DFT results

At the DFT-r2SCAN level, LaLuCo2Si2 (lanthanum lutetium cobalt silicide) (Imma) (uniaxially strained by +2.4% along [100]) shows an a of 5.567 Å, a lattice parameter b of 5.470 Å, a crystallographic density Dx of 7.239 g/cm3, an average nearest-neighbor distance of 2.508 Å, a distance from lanthanum to the closest atom in its first coordination shell of 2.992 Å and a maximum distance from La to its first-shell neighbors of 3.970 Å. According to DFT-r2SCAN, GaAl2P3 (gallium aluminum phosphide) (P3m1) has an a of 3.865 Å, a cell length c of 9.462 Å, a crystallographic density Dx of 2.939 g/cm3, an average nearest-neighbor distance of 2.365 Å, a distance from phosphorus to the closest atom in its first coordination shell of 2.364 Å and a maximum distance from P to its first-shell neighbors of 2.371 Å. At the DFT-PBEsol level, CeMnSi (cerium manganese silicide) (P4/nmm) shows an a of 4.095 Å, a cell length c of 6.390 Å, a crystallographic density Dx of 6.915 g/cm3, an average nearest-neighbor distance of 2.511 Å and an average distance between Si and its 4 nearest neighbours of 2.354 Å. Experiment gives it a = 4.135, c = 7.312 Å (powder diffraction). According to DFT-r2SCAN, BaCu4As2 (barium copper arsenide) (Cmmm) (10 GPa) has an a of 3.979 Å, a lattice parameter b of 14.50 Å, a cell length c of 4.003 Å, a crystallographic density Dx of 7.786 g/cm3, an average nearest-neighbor distance of 2.482 Å and a distance from copper to the closest atom in its first coordination shell of 2.350 Å. At the DFT-r2SCAN level, KBaP (F-43m) shows an a of 7.636 Å, a crystallographic density Dx of 3.094 g/cm3 and an average nearest-neighbor distance of 3.307 Å. According to DFT-r2SCAN, Tl2GeS (I-42d) has an a of 6.168 Å, a cell length c of 12.77 Å, a crystallographic density Dx of 7.022 g/cm3 and an average nearest-neighbor distance of 2.682 Å. At the DFT-r2SCAN level, Zn2SSe (P3m1) shows an a of 3.900 Å, a cell length c of 6.412 Å, a crystallographic density Dx of 4.753 g/cm3, an average nearest-neighbor distance of 2.364 Å and a minimum Zn–neighbor distance d_min of 2.333 Å. At the DFT-r2SCAN level, MgZnTe2 (magnesium zinc telluride) (Pmc2_1) (+1.2% (100) biaxial strain) shows an a of 4.384 Å, a lattice parameter b of 7.819 Å, a cell length c of 7.381 Å, a crystallographic density Dx of 4.526 g/cm3, an average nearest-neighbor distance of 2.700 Å and a distance from magnesium to the closest atom in its first coordination shell of 2.788 Å. At the DFT-r2SCAN level, MgAl2GeN4 (I-42m) shows an a of 4.501 Å, a cell length c of 8.716 Å, a crystallographic density Dx of 3.891 g/cm3 and an average nearest-neighbor distance of 1.900 Å. At the DFT-r2SCAN level, Li7TaO6 (R3) (+2.4% uniaxial strain along [0001]) shows an a of 5.481 Å, a cell length c of 14.93 Å, a crystallographic density Dx of 4.177 g/cm3, an average nearest-neighbor distance of 1.917 Å, a distance from oxygen to the closest atom in its first coordination shell of 1.856 Å and a maximum distance from O to its first-shell neighbors of 2.076 Å. At the DFT-r2SCAN level, MnCo2Sn3 (Cmmm) (-1% biaxial strain in the (100) plane) shows an a of 5.553 Å, a lattice parameter b of 8.760 Å, a cell length c of 4.319 Å, a crystallographic density Dx of 8.361 g/cm3, an average nearest-neighbor distance of 2.607 Å and a distance from tin to the closest atom in its first coordination shell of 2.593 Å. According to DFT-r2SCAN, InAl4P2Sb3 (R3m) (4 GPa) has an a of 4.149 Å, a crystallographic density Dx of 4.266 g/cm3, an average nearest-neighbor distance of 2.465 Å and a mean distance between the aluminum site and the 4 closest atoms of 2.533 Å.